DFT results

r²SCAN+rVV10 run on NaOH (space group #129) finished: average volume per atom = 10 A^3/atom [experiment: NaOH (P21/m): volume 10.98 Å³/atom (diffraction)]
PBEsol run on Li6Sr2PbO6 (space group #148) finished: average volume per atom = 12 A^3/atom
r²SCAN+rVV10 run on orthorhombic GeS (space group #62) finished: average volume per atom = 21 A^3/atom [experiment: volume 20.48 Å³/atom (diffraction)]
r²SCAN+rVV10 run on Na4Ag2Se (space group #122) finished: average volume per atom = 25 A^3/atom